Calculated properties

Formula, Method, V/N [A^3/atom], measured
columbium, DFT-r2SCAN, 18.0, volume = 18.07 Å³/atom (diffraction)